DFT results

r2SCAN meta-GGA run on LiMn2NS in P4/mmm, no. 123 finished: ρ = 4.11 g/cm³, cohesive energy = 3.96 eV atom⁻¹
r2SCAN+rVV10 run on ThSbSe2 in P-3m1, no. 164 finished: E_form = -1.39 eV atom⁻¹
r2SCAN meta-GGA run on CaHgO2 in P6_3/mmc, no. 194 finished: E_form = -1.90 eV atom⁻¹
r2SCAN0 run on SrF2 in Pnma finished: atomic volume = 14.5 Å³/atom; vs measured: SrF2 (Fm-3m): volume 15.54 Å³/atom (diffraction)
HSE06 hybrid DFT run on Ba2SrZrO5 in Imm2, no. 44 finished: atomic volume = 18.4 Å³/atom
r2SCAN meta-GGA run on NaV2F6 in P42/mnm finished: energy relative to the most stable decomposition products = -23 meV atom⁻¹, N(E_F) = 0.32 per eV per atom
r2SCAN+U run on Rb2VCl4F in P4/mmm, no. 123 finished: atomic volume = 28.3 Å³/atom
r2SCAN+rVV10 run on Cs2KLuCl6 in Fm-3m, no. 225 finished: atomic volume = 33.0 Å³/atom
GGA-PBE run on DyNiB4 in Cmmm finished: atomic volume = 9.7 Å³/atom
r2SCAN meta-GGA run on Lu2Mn3Si5 in P4/mnc, no. 128 (remark: the magnetic order is undecided) finished: magnetization M = 0.17 μB per atom
r2SCAN+U run on Rb2Ni2F9 in Pm-3m, no. 221 finished: magnetization M = 0.00 μB per atom
r2SCAN meta-GGA run on Dy2ScS3 in I4/mmm, no. 139 finished: ρ = 6.48 g/cm³, energy relative to the most stable decomposition products = 29 meV atom⁻¹, N(E_F) = 0.47 per eV per atom